Simulation summary

According to PBEsol, tetragonal MnRb2CsO4 (No. 121) (P = 1.5 GPa) has a volume of 20.2 Å³/atom.

According to HSE06, tetragonal HgAgPS4 (No. 82) has a volume of 24.8 Å³/atom.

According to revTPSS, hexagonal GaAuSc (No. 187) has a volume of 17.9 Å³/atom.

According to rigid-ion Morse (force field), monoclinic lithium chromium oxide (No. 12) ((001) in-plane biaxial strain of +1.5%) (remark: doubtful: it relaxed to a cell whose proportions differ from the given one's by over 8%) has a volume of 8.9 Å³/atom. In experiments on unstrained LiCrO2 (R-3m), the volume is 8.76 Å³/atom (diffraction).